First-principles data

Within DFT (r2SCAN), SrSmNiO4 [I4mm] is found to have a ρ of 6.93 g/cm^3 and a DOS at E_F of 0.079 per eV per atom.
Ti2O3 [Pbcn] (start: r²SCAN) was studied in spin-polarised G0W0 from r2SCAN, where its energy of the lowest unoccupied d state above the CBM (G0W0 from r2SCAN) equals 0.00 eV.
Within DFT (r2SCAN), the (01-13) surface of LuCu2ScS4 [P3m1] is found to have a specific surface energy of 0.57 J m⁻².
Sc4ON3 [Pm-3m] was studied in DFT (r2SCAN), where its modulus of elasticity in shear equals 164 GPa and its tensile modulus equals 391 GPa.
ZrTiNb2O6N2 [P-1] was studied in DD-RSH-CAM with spin-orbit coupling, where its calculated energy band gap equals 3.60 eV.
Li2Pd2H3 [P4/mmm] was studied in DFT (r2SCAN), where its V/N equals 8.9 Å³ per atom.
Within Boltzmann equation in r2SCAN, K2Hg2Sb2Te5Se [Pmn2_1] (temperature: 300) is found to have an average lattice thermal conductivity at room temperature (r2SCAN) of 0.26 W/(m·K), a minimum principal component of κ_ph(300 K) from the BTE at the r²SCAN level of 0.20 W/(m·K), an anisotropy factor κ_lat(max)/κ_lat(min) at room temperature from the BTE with the r2SCAN meta-GGA of 1.48, an average frequency-normalised phonon linewidth at room temperature (Boltzmann transport, r2SCAN) of 6.78 % and a relative coherence contribution to the lattice thermal conductivity at room temperature (BTE, r2SCAN) of 31.39 %.
Within a model fitted to full electron-phonon transport (PBEsol, on bands fitted to HSE06's, with spin-orbit coupling), 2H-AuAlO2 (carriers: holes) is found to have a highest direction-averaged hole power factor (PF), modeled by a fit to full matrix elements of 53 μW/(cm K²).
Within r2SCAN+rVV10, SrSe3 [Pca2_1] is found to have a lattice contribution to the thermal conductivity at room temperature, maximized over direction (Boltzmann equation, r2SCAN functional) of 0.62 W/(m·K).
TbNbO4 [C2/c] was studied in DFT (r2SCAN), where its V/N equals 12.4 Å³ per atom. In experiments on it, the volume is 12.99 Å³/atom (296 K, diffraction).
Within hybrid DFT (HSE06), BaGa(BO3)F2 [P63/m] (temperature: 300) is found to have a κ_L along the highest-κ_L direction (BTE, HSE06, 300 K) of 1.66 W/(m·K), a mean phonon thermal conductivity κ_ph at room temperature for isotopically pure material (Boltzmann transport, HSE06) of 1.62 W/(m·K), a four-phonon scattering fraction for heat-carrying phonons at room temperature (BTE, HSE06) of 16.0 %, a thermal-conductivity-weighted median phonon mean free path at room temperature from HSE06 BTE calculations of 9.1 nm, a lattice thermal conductivity κ_a at room temperature (Boltzmann transport, HSE06 hybrid functional) of 1.66 W/(m·K) and a lattice contribution to the thermal conductivity along b at room temperature (Boltzmann transport, HSE06 hybrid functional) of 1.66 W/(m·K).
SrCuO3 [Pm-3m] was studied in DFT (r2SCAN), where its bulk modulus B_0 equals 150 GPa.